Computed values

With r2SCAN+U, we obtain for rhombohedral CoPtF6 (R-3, rhombohedral) a bulk modulus B0 of 42 GPa.
With r2SCAN, we obtain for cubic CrNiRuGa (F-43m, cubic) a site-projected magnetic moment of Cr of 2.45 μB, a site-projected magnetic moment of Ni of 0.65 μB and a site-projected magnetic moment of Ru of -0.09 μB.
With r2SCAN, we obtain for Ti3V3N (Fd-3m) an imaginary dielectric function ε2 (interband only) at 0.5 eV of 104, an imaginary dielectric function ε2 (interband only) at 0.75 eV of 69, an imaginary dielectric function ε2 (interband only) at 1 eV of 52, an imaginary dielectric function ε2 (interband only) at 1.25 eV of 30, an imaginary dielectric function ε2 (interband only) at 1.5 eV of 28 and an imaginary dielectric function ε2 (interband only) at 2 eV of 32.
With r2SCAN, we obtain for tetragonal CaPtAgGa2 (P4/nmm, tetragonal) a G of 21.0 GPa, a modulus of elasticity of 58.3 GPa, a Poisson's ratio (μ) of 0.39, a theoretical density of 8.16 g/cc, a B of 86.4 GPa and an A^U of 0.81.
With r2SCAN, we obtain for monoclinic SrLaCuGaO5 (Cc, monoclinic) an elastic stiffness constant C46 of -4.4 GPa.
With r2SCAN, we obtain for tetragonal PdPt5Cu4 (P4/mmm, tetragonal) an imaginary dielectric function ε2 (interband only) at 3 eV of 12 and an imaginary dielectric function ε2 (interband only) at 5 eV of 4.5.
Calculations on monoclinic K2Na3AuO4 (C2/m, monoclinic) with r2SCAN with spin–orbit coupling yield a valence-band spin splitting Δv of 0.00 meV, a valence-band spin-splitting constant of 0.00 eV Å, an energy separation of the spin-split conduction bands of 0.00 meV and a spin-splitting coefficient αCB of 0.00 eV Å.
Calculations on monoclinic Y5NS5 (C2/m, monoclinic) with r2SCAN yield a theoretical energy gap of 0.00 eV.
Calculations on rhombohedral SrAu6Ge (R-3m, rhombohedral) with r2SCAN yield an elastic stiffness constant C11 of 145 GPa, an elastic stiffness constant C12 of 85.5 GPa, an elastic stiffness constant C13 of 67.6 GPa, an elastic stiffness constant C33 of 112 GPa, an elastic stiffness constant C44 of 1.2 GPa and an elastic stiffness constant C14 of -2.9 GPa.
Calculations on the 193Ir Mössbauer spectrum of La2ZnIrO6 (R-3) with r2SCAN yield a δIS (Ir, rel. to Ir metal) of -0.99 mm/s.
With r2SCAN, we obtain for PdAuO2 (C2/m) an electronic density of states at the Fermi level N(EF) of 0.098 per eV per atom.
Calculations on orthorhombic Sc5Ir6Zn (Immm, orthorhombic) with r2SCAN yield a plasma frequency of 4.93 eV, an rms Fermi velocity ⟨v_F²⟩^(1/2) of 6.94 ×10⁵ m/s, a bulk resistivity × electron mean free path of 15.4 ×10⁻¹⁶ Ω m², a minimum plasma frequency of 4.74 eV, a max. plasma freq. of 5.22 eV and a figure of merit ρλ along the optimal transport axis of 14.3 ×10⁻¹⁶ Ω m².
Calculations on Zr2Mn3Ga (R-3m) with r2SCAN yield a principal component of the electric field gradient at the zirconium site of 2.28 ×10²¹ V/m², a ηQ(Zr) of 0.74, a magnitude of the Zr quadrupole coupling constant of 9.71 MHz, a highest Zr NQR frequency of 2.68 MHz, a principal component of the electric field gradient at the manganese site of 3.26 ×10²¹ V/m² and a ηQ(Mn) of 0.48.
Calculations on orthorhombic MoNi2Rh (Pnma, orthorhombic) with r2SCAN yield a dNN(Mo–Ni) of 2.52 angstrom and a dNN(Ni–Rh) of 2.57 angstrom.
Calculations on monoclinic Cr2P4O13 (P2_1/c, monoclinic) with r2SCAN+U shifted to the HSE06 gap yield a static refractive index n(0) of 1.68, an electronic contribution to the dielectric constant of 2.83, a refractive index n (λ = 589 nm) of 1.70, a Δn (long-wavelength limit) of 0.034, a refractive-index anisotropy at 589 nm of 0.038 and an Abbe's number of 51.
Calculations on BaMg4Ga (Pmma) with r2SCAN yield a product of resistivity and electron mean free path along the least favourable axis of 53.1 ×10⁻¹⁶ Ω m².
Calculations on triclinic C4H4ON2S (P-1, triclinic) with r2SCAN+rVV10 yield an average volume per atom of 10.4 Å³ per atom. In the lab, it shows a volume of 10.68 Å³/atom (90 K, diffraction).
Calculations on Y3Ru2Sn (P4/mmm) with r2SCAN yield a dNN(Y–Ru) of 2.92 angstrom and a dNN(Y–Sn) of 3.24 angstrom.
With r2SCAN, we obtain for hexagonal MnCoGe (P-62m, hexagonal) a number of 4p electrons per germanium atom in filled states of 3.1 and an EF-referenced center of mass of the occupied Ge 4p partial DOS of -4.18 eV.
With r2SCAN+U, we obtain for BaNiP2O7 (P-1) a density of states effective mass for electrons of 23 m₀, an effective DOS Nc (T = 300 K) of 2.7e+21 cm⁻³, an energy separation to the next conduction band of the same spin of 0.13 eV, a hole effective mass of 42 m₀, a mh* (DOS) of 21 m₀ and an effective density of states in the valence band at room temperature of 2.4e+21 cm⁻³.
Calculations on tetragonal LaScRuSi2 (I-4m2, tetragonal) with r2SCAN yield a number of 4d electrons per ruthenium atom in filled states of 7.5, an EF-referenced center of mass of the occupied Ru 4d partial DOS of -1.91 eV, a number of 3p electrons per silicon atom in filled states of 3.0 and an EF-referenced center of mass of the occupied Si 3p partial DOS of -2.65 eV.
Calculations on trigonal Sr6N3BrF2 (P-3m1, trigonal) with HSE06 yield a theoretical lowest direct bandgap of 2.74 eV and a bandgap calculated with spin–orbit coupling (SOC) of 2.60 eV.
Calculations on hexagonal SrPd6SiAs3 (P-6m2, hexagonal) with r2SCAN yield a number of 4p electrons per arsenic atom in filled states of 3.7 and an EF-referenced center of mass of the occupied As 4p partial DOS of -3.98 eV.
Calculations on monoclinic Ba5LaS6 (C2/m, monoclinic) with r2SCAN+rVV10 yield a principal component of the electric field gradient at the lanthanum site of 0.34 ×10²¹ V/m², a ηQ(La) of 0.78, a magnitude of the La quadrupole coupling constant of 1.68 MHz and a highest La NQR frequency of 0.336 MHz.
With r2SCAN, we obtain for HfPd2Cu (P4/mmm) a theoretical energy gap of 0.00 eV.
With r2SCAN+rVV10, we obtain for monoclinic RbEuAsS3 (P2_1/c, monoclinic) a mean Bader effective charge QB of Rb of 0.82 e, a mean Bader effective charge QB of Eu of 1.52 e, a mean Bader effective charge QB of As of 0.72 e and a mean Bader effective charge QB of S of -1.02 e.
Calculations on K3AuCl6 (P21/c) with r2SCAN+rVV10 yield a formation enthalpy of -1.58 eV/atom.
With r2SCAN+U, we obtain for monoclinic Na4Fe2O5 (P2_1/c, monoclinic) a mean Bader effective charge QB of Na of 0.87 e, a mean Bader effective charge QB of Fe of 1.72 e and a mean Bader effective charge QB of O of -1.38 e.
With r2SCAN, we obtain for trigonal CaMn2As2 (P-3m1, trigonal) a principal component of the electric field gradient at the calcium site of -0.21 ×10²¹ V/m², a ηQ(Ca) of 0.00, a magnitude of the Ca quadrupole coupling constant of 0.210 MHz, a highest Ca NQR frequency of 0.045 MHz, a principal component of the electric field gradient at the manganese site of -1.13 ×10²¹ V/m² and a ηQ(Mn) of 0.00.
With r2SCAN+U, we obtain for rhombohedral YCr2MoO6 (R3, rhombohedral) an average volume per atom of 11.2 Å³ per atom.
With r2SCAN, we obtain for tetragonal Ti4RhAg (P4/mmm, tetragonal) a formation enthalpy of -0.34 eV/atom.
With r2SCAN shifted to the HSE06 gap, we obtain for BaBi4Ti4O15 (I4/mmm) a static refractive index n(0) of 2.46, an electronic contribution to the dielectric constant of 6.03, a refractive index n (λ = 589 nm) of 2.56, a Δn (long-wavelength limit) of 0.034, a refractive-index anisotropy at 589 nm of 0.041 and an Abbe's number of 19.